AgGaGeSe$_4$ (I-4) by PBEsol => formation energy -0.35 eV per atom
Ga$_4$STe$_5$ (C2/m) by HSE06 => formation energy -0.20 eV per atom
UGa$_2$ (P6/mmm) by r2SCAN (remark: doubtful: the cell's symmetry or starting geometry may have kept it from a lower structure) => formation energy -0.29 eV per atom [experimental value: formation enthalpy = -121 kJ/mol (give or take 0.062, at 298 K, by liquid gallium solution calorimetry)]
KHgNO$_3$Cl$_2$ (P6$_3$/mmc) by LAK (remark: doubtful: it includes the strain energy of another functional's geometry) => formation energy -0.95 eV per atom
Ti$_3$S$_2$Se$_2$Te$_2$ (P3m1) by r²SCAN+D3(BJ) => formation energy -1.04 eV per atom
Zr$_{12}$ScAl$_5$N$_6$ (P-62m) by r2SCAN => formation energy -1.19 eV per atom
TaPd$_3$Rh$_5$ (Imm2) by SevenNet-l3i5 (machine-learned potential) => formation energy -0.24 eV per atom
Tl$_2$GeTe (I-42d) by r2SCAN => formation energy 0.04 eV per atom
PdNi$_3$Ge$_2$ (P3m1) by r2SCAN (remark: doubtful: it includes the strain energy of another functional's geometry) => formation energy -0.25 eV per atom
Ti5Ru6Al (Immm) by r²SCAN+rVV10 => formation energy -0.86 eV per atom
IrAgPtNiAl$_4$ (Pmmm) by HSE06 => formation energy -0.72 eV per atom
Ni$_5$GaAs (P4/mmm) by r2SCAN => formation energy -0.30 eV per atom
La$_2$BiTe (Cmme) by PET-OMat-S (machine-learned potential) => formation energy -1.34 eV per atom
CdGeO$_3$ (R-3c) by LDA (remark: doubtful: it includes the strain energy of another functional's geometry) => formation energy -1.68 eV per atom
ScSeTe (P-1) by PBEsol => formation energy -1.14 eV per atom
In$_6$C$_3$N$_2$ (R-3m) by optB86b-vdW (remark: doubtful: it includes the strain energy of another functional's geometry) => formation energy 0.64 eV per atom